{"formula": "SrBaF2I2", "sg": "P21/m", "case": "substitutional S on the F site (next to 1 Ba, 2 F and 2 Sr), substituted fraction x = 1/8", "xc": "DFT (PBE)", "total magnetization of the cell [μ_B]": 1, "max. atomic spin moment m_s [μ_B]": 0.346}
{"formula": "La2GaAlO6", "sg": "R-3", "case": "(11-20) surface, 10.8 Å film", "xc": "DFT-LDA", "computed energy gap [eV]": 3.33}
{"formula": "GeSi2N4", "sg": "Cc", "case": "Se substituting for N (site 2 of 4), 1 in 16", "xc": "DFT (PBE)", "computed width of the largest electronic gap close to E_F [eV]": 1.409, "computed ε(lowest unoccupied) − ε(highest occupied) [eV]": 0.000}
{"formula": "PtNiGe2", "sg": "Pmc21", "case": "(010) surface, 6.1 Å film", "xc": "DFT (PBEsol)", "DOS near E_F (about ±0.2 eV) [states/eV per atom]": 0.631}
{"formula": "InAlPAs", "sg": "R3m", "case": "(11-20) surface, 6.1 Å film", "xc": "DFT (PBEsol)", "EA [eV]": 4.87}
{"formula": "Si7C", "sg": "P-43m", "xc": "GFN1-xTB (tight binding)", "DOS near E_F (about ±0.4 eV) [states/eV per atom]": 0.212}
{"formula": "WSe2", "case": "2D sheet", "xc": "DFT-LDA", "length of lattice vector a [Å]": 3.247, "geometric thickness (center to center of the outermost atoms) [Å]": 3.330}
{"formula": "BaSrTiSnO6", "sg": "Pmmm", "xc": "DFT (PBE)", "remark": "doubtful: the cell and its end members may not have kept one structure", "mixing energy relative to Ba2TiSnO6 and Sr2TiSnO6 in the P4/mmm structure [meV/atom]": 3.010}
{"formula": "stannite-type FeCu2GeS4", "case": "neutral Ge vacancy, 32-atom supercell, elemental reference states", "xc": "DFT (PBE)", "remark": "not the ground state", "formation enthalpy [eV]": 1.74}
{"formula": "ZnCoOS (11-20)", "sg": "P3m1", "case": "6.9 Å thin film", "xc": "DFT-LDA", "E_vac − E_F [eV]": 5.13}
{"formula": "GeSiN2O", "sg": "P21", "case": "(001) surface, 14.4 Å film", "xc": "DFT (PBEsol)", "EA [eV]": 3.78}
{"formula": "Ga", "sg": "Cmce", "case": "(001) surface, 13.4 Å film", "xc": "RPBE", "remark": "doubtful: it includes the strain energy of another functional's geometry", "γ_surf [J m-2]": 0.43, "experimental value": "Ga (Cmce): mean surface energy = 0.767 J/m² (283 to 293 K)"}
{"formula": "Mo2W2S5Se3", "sg": "Cm", "case": "2D sheet, 1 ML", "xc": "HSE06@PBE", "computed energy gap [eV]": 2.22}
{"formula": "InZnMg2", "sg": "Imm2", "xc": "DFT (r2SCAN)", "computed energy gap [eV]": 0.00}
{"formula": "Cu3Au-type Rh3Hf (111)", "case": "4.5 Å thin film", "xc": "DFT (r2SCAN)", "E_vac − E_F [eV]": 4.51}
{"formula": "Pb2STe (11-20)", "sg": "R-3m", "case": "8.9 Å thin film", "xc": "DFT (r2SCAN)", "γ_surf [J m-2]": 0.26}
{"formula": "Nb3SrO6", "sg": "R3m", "case": "substitutional Ba on the Sr site, substituted fraction x = 1/7", "xc": "DFT (PBE)", "remark": "doubtful: it includes the strain energy of another functional's geometry", "ΔE_sub [eV]": 0.11}
{"formula": "alpha-SnSe", "case": "2D sheet, N = 2 layers", "xc": "DFT-LDA", "EA [eV]": 3.79, "experimental value": "SnSe (orthorhombic (GeS-type, Pnma)): electron affinity = 4.03 eV ((100) face, photoemission plus optical absorption)"}
{"formula": "In3As2Sb (100)", "sg": "Imm2", "case": "4.5 Å thin film", "xc": "PET-OMAD-S (machine-learned potential)", "γ_surf [J m-2]": 0.42}
{"formula": "dhcp Al", "case": "neutral Al interstitial, 48-atom supercell, elemental reference states", "xc": "DFT-LDA", "remark": "doubtful: it includes the strain energy of another functional's geometry", "formation enthalpy [eV]": 2.44}
{"formula": "RuBiO3", "sg": "R3c", "case": "substitutional Pb on the Bi site, substituted fraction x = 1/6", "xc": "DFT (PBEsol)", "length of lattice vector a [Å]": 5.712, "unit cell dimension c [Å]": 12.62, "average bond length at the dopant site (6 nearest neighbors) [Å]": 2.629, "ΔV/V (per-atom volumes) [%]": 0.873}
{"formula": "SnSi5", "sg": "Imm2", "xc": "DFT (PBEsol)", "V/N [A^3/atom]": 22.1}
{"formula": "α-ReCsO4 (001)", "case": "7.3 Å thin film", "xc": "DFT-LDA", "ionisation energy [eV]": 7.58}
{"formula": "Mg2Br3Cl", "case": "2D sheet", "xc": "SevenNet-0 (machine-learned potential)", "alloy formation energy referenced to the corresponding MgCl2 and MgBr2 sheets [meV/atom]": 11.54}